[HSE06+D3] monoclinic Nb2Te9 (C2/c): volume = 33 Å^3/atom
[r2SCAN meta-GGA] cubic F3HLi4 (Pm-3m) (remark: doubtful: the differences between the cells may be largely numerical noise or rounding): me* = 1.32 m_e
[LAK] hexagonal lanthanum sesquioxide, uniaxial strain ε = -1% along [11-20] (remark: doubtful): me* = 1.32 m_e
[r²SCAN+D3(BJ)] trigonal GaSSeTl (P3m1), +2.25% strain along [1-100], no Poisson relaxation: E_strain = 2.986 meV/atom, uniaxial stress (tension positive) = 1.727 GPa
[PET-OMat-S (machine-learned potential)] ScS (P63/mmc): volume = 18 Å^3/atom [experimental value: ScS (Fm-3m): volume 17.23 Å³/atom (diffraction)]
[r2SCAN meta-GGA] hexagonal Ba4O9Ta2 (P63/m), uniaxial strain ε = +2.4% along [1-100] (remark: without LO-TO splitting): highest optical phonon frequency at Γ = 797 1/cm
[DFT (PBEsol)] Gd2S3-type Y2O3 (Pnma), -3% uniaxial strain along [010], other dimensions held: computed min. direct gap = 2.573 eV [experimental value: unstrained Y2O3 (Ia-3): band gap 5.6 eV (approximate)]
[AM05] tetragonal niobium tetratelluride (P4/mcc) (remark: doubtful: it includes the strain energy of another functional's geometry): formation energy per atom = -0.3 eV per atom
[r2SCAN meta-GGA] orthorhombic BaO6PbSn2 (Pmm2), -4.5% biaxial strain in (010), no Poisson relaxation: E_strain = 79.88 meV/atom, average in-plane normal stress (+ tensile, − compressive) = -22.47 GPa
[CHGNet 0.3.0 (machine-learned potential)] monoclinic B2Mn5 (C2/c), uniaxial strain ε = +3% along [010]: volume = 9 Å^3/atom
[DFT (PBEsol)] tetragonal FeMn4Ta5 (P4/mmm): formation energy per atom = -0.3 eV per atom
[r2SCAN meta-GGA] monoclinic MoO6Sr3 (P21/c): me* = 1.07 m_e
[HSE06 hybrid DFT] orthorhombic Ag2BaMnS4 (I222), [001], [100] shear strain component = +2.25%: computed Eg = 0.0 eV
[HISS] tetragonal Ag4Bi3Cd4Sb (I4mm): volume = 24 Å^3/atom
[WC] monoclinic Mn2S4Ti (Cm), (001) biaxial strain, ε = +1.6%: density of states within about 0.2 eV of the Fermi energy = 0.599 states/eV per atom, spin polarization near the Fermi level = 2.40 %, maximum site-projected spin moment = 4.264 Bohr magnetons
[DFT (PBEsol)] hexagonal Ge2Hf3Ni3Si (P-62m), (10-10) biaxial strain, ε = +2.4%: density of states within about 0.2 eV of the Fermi energy = 0.505 states/eV per atom, E_strain = 13.36 meV/atom, average in-plane normal stress (+ tensile, − compressive) = 5.921 GPa